First-principles data

BaAg2TiS4 (I222), (010) surface, 10.5 Å film / DFT-HSE06 / ionization energy 6.0 eV
rutile-type ZrO2 (001), 6.5 Å film / HSE06@PBE / ionization energy 7.7 eV
TiSSe (P63mc), sheet, 2 layers / PBE+D3(BJ) (remark: doubtful) / ionization energy 6.2 eV
GaVC2 (P63mc), (11-20) surface, 4.9 Å film / DFT-PBEsol / ionization energy 4.5 eV
ScAlN2 (110) (P4/mmm), 8.6 Å film / DFT-PBEsol / ionization energy 3.7 eV
Mg3Zn2O5 (Immm), (010) surface, 6.4 Å film / HSE06@PBE / ionization energy 6.5 eV
SnHfO3 (R-3), two-dimensional crystal, 2 layers / BLYP / ionization energy 4.8 eV
zincblende BN (110), 19.1 Å film / RPBE / ionization energy 6.6 eV
SnGeSeTe (11-20) (R3m), 6.3 Å film / DFT-PBE / ionization energy 4.7 eV
tetragonal SiS2 (110), 13.4 Å film / PBE+D3 / ionization energy 6.8 eV
In3AsSb2 (100) (Imm2), 9.2 Å film / DFT-PBE / ionization energy 4.7 eV
ZrSnS4 (P2/m), two-dimensional crystal, 1 layer / rSCAN / ionization energy 6.9 eV
BiSb3Se2Te4, sheet / HSE06@PBE / ionization energy 5.1 eV
PtS2 (P-3m1), two-dimensional crystal, 4 layers / DFT-PBEsol / ionization energy 5.1 eV
MoSeTe (R3m), two-dimensional crystal, 3 layers / DFT (LDA) (remark: doubtful) / ionization energy 5.4 eV
Ge3SSeTe (010) (Cm), 4.0 Å film / PW91 / ionization energy 5.1 eV
Al2CS (11-20) (R-3m), 6.4 Å film / DFT-PBEsol / ionization energy 4.7 eV
InAs (001) (Pa-3), 3.7 Å film / DFT-PBEsol / ionization energy 5.4 eV; vs measured: InAs (F-43m): ionisation energy 5.31 eV (photothreshold)
3R-MoSe2, two-dimensional crystal, 2 layers / DFT (LDA) (remark: doubtful) / ionization energy 5.3 eV
WMoO6 (Pmn2_1), two-dimensional crystal, 1 layer / DFT (LDA) (remark: doubtful) / ionization energy 8.7 eV
CdZnSe2 (P3m1), (11-20) surface, 8.3 Å film / DFT (LDA) / ionization energy 5.9 eV
rutile HfO2 (001) (P4_2/mnm), 6.4 Å film / DFT-r2SCAN / ionization energy 6.7 eV
hübnerite (MnWO4), (001) face, 10.0 Å film / DFT-r2SCAN / ionization energy 5.6 eV
Hg2SSe (11-20) (P3m1), 8.5 Å film / DFT-PBEsol / ionization energy 5.5 eV
Tl2O (R-3m), two-dimensional crystal, 2 layers / rev-vdW-DF2 / ionization energy 4.9 eV
cubic AlN (110) (F-43m), 6.2 Å film / DFT (LDA) / ionization energy 6.0 eV; vs measured: AlN (P63mc): ionisation energy 9.5 eV (air-exposed epitaxial film, unchanged after sputter and anneal, synchrotron ARUPS)
MoS2, neutral Mo vacancy in a sheet, 36-atom cell / RPBE / ionization energy 5.6 eV
CuPt-ordered InGaP2 (R3m), (11-20) surface, 6.0 Å film / DFT-PBEsol / ionization energy 5.3 eV
Hf3Se5Te, two-dimensional crystal / DFT-PBE / ionization energy 5.3 eV
3R-GaSe, two-dimensional crystal, 2 layers / PBE+D3(BJ) / ionization energy 5.4 eV; vs measured: GaSe (P-6m2): ionisation energy 5.4 eV (ultraviolet photoemission in ultrahigh vacuum)
α-quartz SiO2 (0001), 9.1 Å film / DFT-PBEsol / ionization energy 8.4 eV; vs measured: SiO2 (amorphous): ionisation energy 9.4 eV
Ge4S2SeTe (Pm), two-dimensional crystal, 2 layers / DFT (LDA) (remark: doubtful) / ionization energy 4.8 eV